Calculated properties

Mg2ZnN2 (I4/mmm) by r²SCAN → ΔE$_{f}$ -0.61 eV atom⁻¹
NaRbO (No. 166) by r²SCAN+rVV10 → ΔE$_{f}$ -1.20 eV atom⁻¹
Cr$_{2}$LiF$_{6}$ (No. 7) by r²SCAN+U → ΔE$_{f}$ -2.97 eV atom⁻¹
Cs2NbSCl5 (I4mm) by r²SCANh → ΔE$_{f}$ -1.89 eV atom⁻¹
Mn4FeSb4As (C2/c) by r²SCAN → ΔE$_{f}$ -0.18 eV atom⁻¹
Cd(OH)2 (P-3m1) by r²SCAN → ΔE$_{f}$ -1.16 eV atom⁻¹ [measured: formation enthalpy -560.7 kJ/mol, or -1.162 eV/atom (hexagonal, 298 K)]
Cd$_{2}$MgLi$_{3}$P$_{3}$ (No. 12) by r²SCAN → ΔE$_{f}$ -0.64 eV atom⁻¹
Zn$_{2}$Au$_{4}$Pm (No. 139) by r²SCAN → ΔE$_{f}$ -0.56 eV atom⁻¹
Na3Mn(CO3)As (P21) by r²SCAN → ΔE$_{f}$ -1.41 eV atom⁻¹
AgNa$_{2}$PO$_{4}$ (No. 121) by r²SCAN → ΔE$_{f}$ -1.97 eV atom⁻¹
K2CdO2 (Pbcn) by r²SCAN+rVV10 → ΔE$_{f}$ -1.33 eV atom⁻¹
ZnFe2O4 (R-3m) by r²SCAN+U → ΔE$_{f}$ -1.58 eV atom⁻¹ [measured: ZnFe2O4 (Fd-3m): formation enthalpy -1172 kJ/mol (298 K, Barin's thermochemical tables)]
Ni$_{2}$Fe$_{2}$H (No. 123) by GGA-PBE → ΔE$_{f}$ -0.01 eV atom⁻¹
InCdRb$_{3}$Cl$_{6}$ (No. 167) by r²SCAN+rVV10 → ΔE$_{f}$ -1.85 eV atom⁻¹
PbIrY (No. 189) by r²SCAN → ΔE$_{f}$ -0.67 eV atom⁻¹
BiCsOF$_{2}$ (No. 12) by r²SCAN → ΔE$_{f}$ -2.29 eV atom⁻¹
GaNi$_{2}$OF$_{5}$ (No. 29) by r²SCAN+U → ΔE$_{f}$ -2.36 eV atom⁻¹
NiRhH (P3m1) by r²SCAN → ΔE$_{f}$ 0.07 eV atom⁻¹
YbAgAs (P-62m) by r²SCAN → ΔE$_{f}$ -0.91 eV atom⁻¹
ZrVSb (I4/mmm) by r²SCAN → ΔE$_{f}$ -0.54 eV atom⁻¹
IrNiY$_{2}$ (No. 38) by r²SCAN → ΔE$_{f}$ -0.65 eV atom⁻¹
Ir$_{4}$Ru$_{3}$Fe (No. 65), nonmagnetic calculation by GGA-PBE → ΔE$_{f}$ -0.01 eV atom⁻¹
CrCa$_{2}$Cl$_{6}$ (No. 2) by r²SCAN+rVV10 → ΔE$_{f}$ -2.33 eV atom⁻¹
Ag$_{2}$Se$_{7}$S$_{8}$ (No. 5) by GGA-PBE → ΔE$_{f}$ 0.08 eV atom⁻¹
CrO$_{2}$ (No. 87) by GGA-PBE → ΔE$_{f}$ -1.85 eV atom⁻¹ [measured: CrO2 (P42/mnm): formation enthalpy -590 kJ/mol (298 K)]
Ir$_{2}$CeB$_{2}$C (No. 139) by GGA-PBE → ΔE$_{f}$ -0.60 eV atom⁻¹
AlPb$_{2}$Br$_{7}$ (No. 157) by r²SCAN+rVV10 → ΔE$_{f}$ -1.08 eV atom⁻¹
Dy$_{2}$SiTe (No. 194) by r²SCAN → ΔE$_{f}$ -1.28 eV atom⁻¹
InBr (No. 63) by r²SCAN+U → ΔE$_{f}$ -0.77 eV atom⁻¹ [measured: formation enthalpy -175.3 kJ/mol, or -0.9084 eV/atom (298 K)]
CeZnPO (R-3m) by r²SCAN → ΔE$_{f}$ -2.05 eV atom⁻¹
LuLi$_{3}$P$_{2}$ (No. 164) by r²SCAN → ΔE$_{f}$ -1.10 eV atom⁻¹
Ni$_{8}$Te$_{3}$ (No. 164) by r²SCAN+rVV10 → ΔE$_{f}$ 0.00 eV atom⁻¹